DFT (r2SCAN) run on BiGaO₃ (space group Pcca), cadmium-for-bismuth substitution, 1 out of 8 finished: calculated widest gap near the Fermi level = 2.592 eV, calculated gap between filled and empty levels = 0.000 eV
hybrid DFT (HSE06) run on Cd₆Se₅Te (space group Pmm2), neutral interstitial oxygen, supercell size: 24 atoms finished: calculated widest gap near the Fermi level = 1.357 eV, calculated gap between filled and empty levels = 1.357 eV
hybrid DFT (HSE06) run on Cd2Hg3Zn2Te7 (space group P1), Au substituting for Hg (site 3 of 3), 1 in 6 finished: calculated widest gap near the Fermi level = 0.688 eV, calculated gap between filled and empty levels = 0.000 eV
r²SCANh run on Ca₄N₂BrI (space group R3̄m) finished: calculated widest gap near the Fermi level = 3.411 eV, calculated gap between filled and empty levels = 3.411 eV
r²SCAN+D3(BJ) run on wurtzite BP, bromine-for-phosphorus substitution, doped with 6.25% bromine (remark: doubtful: the cell's symmetry or starting geometry may have kept it from a lower structure) finished: calculated widest gap near the Fermi level = 0.676 eV, calculated gap between filled and empty levels = 0.000 eV [experiment: undoped BP (F-43m): band gap = 2.0 eV (300 K)]
GW (G0W0@r²SCAN) run on AgCu₂PS₄ (space group Pmn2₁) finished: calculated widest gap near the Fermi level = 2.044 eV, calculated gap between filled and empty levels = 2.044 eV
revPBE0 run on enargite Cu₃AsS₄ (remark: doubtful) finished: calculated widest gap near the Fermi level = 2.010 eV [experiment: band gap = 1.28 eV (powder, diffuse reflectance absorption edge)]
hybrid DFT (HSE06) run on CuBC₄N₄ (space group P4̄3m), indium-for-copper substitution, 1 out of 4 finished: calculated widest gap near the Fermi level = 3.458 eV, calculated gap between filled and empty levels = 0.157 eV, net spin moment of the cell = 2 μB
r²SCAN0 run on trirutile MgBi₂O₆ finished: calculated widest gap near the Fermi level = 2.400 eV, calculated gap between filled and empty levels = 2.400 eV [experiment: optical gap = 1.61 eV (diffuse reflectance)]
DFT (r2SCAN) run on InAl₃As₂Sb₂ (space group Cm) finished: calculated widest gap near the Fermi level = 0.962 eV, calculated gap between filled and empty levels = 0.962 eV
hybrid DFT (HSE06) run on Mg₂SnSiAs₄ (space group I4̄), gallium-for-magnesium substitution (site 2 of 2), 1 out of 10 finished: calculated widest gap near the Fermi level = 1.597 eV, calculated gap between filled and empty levels = 0.000 eV
hybrid DFT (HSE06) run on LiZn2GaO4 (space group I-42m), Cu substituting for Zn, 1 in 8 (remark: doubtful: the cells may be in different spin or electronic states, so their differences needn't come from the stated change) finished: calculated widest gap near the Fermi level = 2.666 eV, calculated gap between filled and empty levels = 2.666 eV, largest spin moment on one atom = 0.788 μB